Formation energy, by material and method

HgF (I4/mmm). Calculations give -1.358 eV/atom with r2SCAN, -1.276 eV/atom with HSE06 and -1.299 eV/atom with LDA. Experiment gives -492 kJ/mol for Hg2F2, or -1.27 eV/atom (formation enthalpy, tetragonal, 298 K).

NaCl-type SrSe. Calculations give -2.264 eV/atom with HSE06, -2.125 eV/atom with LDA and -2.071 eV/atom with PBEsol. Experiment gives -95 kcal/mol, or -2.06 eV/atom (formation enthalpy, NaCl type, 298 K).

CaI2 (P-3m1). Calculations give -1.65 eV/atom with PBE, -1.812 eV/atom with HSE06 and -1.629 eV/atom with PBEsol. Experiment gives -533 kJ/mol, or -1.84 eV/atom (formation enthalpy, 298 K).

spinel MnFe2O4. Calculations give -1.243 eV/atom with revPBE, -1.788 eV/atom with r2SCAN and -1.332 eV/atom with PBE. Measurements give -1230 kJ/mol, or -1.82 eV/atom (formation enthalpy, 298 K, thermochemical tables), -1228.8 kJ/mol, or -1.8194 eV/atom (formation enthalpy, cubic, 298 K), -292.8 kcal/mol, or -1.814 eV/atom (formation enthalpy, spinel, 298 K, galvanic cell EMF) and -1229 kJ/mol, or -1.8194 eV/atom (formation enthalpy, 298 K).

Na3NpF8 (I4/mmm). Calculations give -3.356 eV/atom with r2SCAN and -3.322 eV/atom with r2SCAN+U. In the lab it is -3714 kJ/mol, or -3.2078 eV/atom (formation enthalpy, 298.15 K, derived from reaction data).

galena (PbS) (Fm-3m). Calculations give -0.673 eV/atom with r2SCAN, -0.617 eV/atom with LDA and -0.565 eV/atom with HSE06. In the lab it is -98.3 kJ/mol, or -0.509 eV/atom (formation enthalpy, rocksalt, 300 K).

LuPt (Pnma). Calculations give -1.381 eV/atom with r2SCAN and -1.28 eV/atom with the RPA on formation and cohesion (on r2SCAN's orbitals). Measurements give -236.8 kJ/mol, or -1.227 eV/atom (formation enthalpy, 298 K, high temperature calorimetry).

Cu(NO3)2·6H2O (P-1). Calculations give -0.868 eV/atom with r2SCAN+rVV10 and -0.897 eV/atom with r2SCAN+U+rVV10. Experiment gives -2110 kJ/mol for Cu(NO3)2(H2O)6, or -0.81 eV/atom (formation enthalpy, 298.15 K).

Cr2N (P-31m). Calculations give -0.437 eV/atom with r2SCAN, -0.265 eV/atom with PBE0 and -0.543 eV/atom with PBEsol. Measurements give -131.8 kJ/mol, or -0.4553 eV/atom (formation enthalpy, 298.15 K) and -26.3 kcal/mol, or -0.38 eV/atom (formation enthalpy, 298 K).

NiAs-type FeS (P63/mmc). Calculations give -0.452 eV/atom with r2SCAN+rVV10 and -0.433 eV/atom with r2SCAN. In the lab it is -22.72 kcal/mol, or -0.4926 eV/atom (formation enthalpy, NiAs type, 298 K) and -95.3 kJ/mol, or -0.494 eV/atom (formation enthalpy, NiAs type, 298 K).

AuI (P42/ncm). Calculations give 0.011 eV/atom with PBEsol, -0.076 eV/atom with PBE and 0.042 eV/atom with LDA. Experiment gives 0 eV/atom (formation enthalpy, powder, 298.15 K, evaluated thermochemical table) and 0.2 kcal/mol, or 0.0043 eV/atom (formation enthalpy, 298 K).

Fe2O3 (R-3c). Calculations give -1.18 eV/atom with BEEF-vdW, -1.284 eV/atom with HSE06 and -1.373 eV/atom with r2SCAN. Experiment gives -824 kJ/mol, or -1.71 eV/atom (formation enthalpy, trigonal), -824.2 kJ/mol, or -1.708 eV/atom (formation enthalpy) and -825.5 kJ/mol, or -1.711 eV/atom (formation enthalpy, 298 K).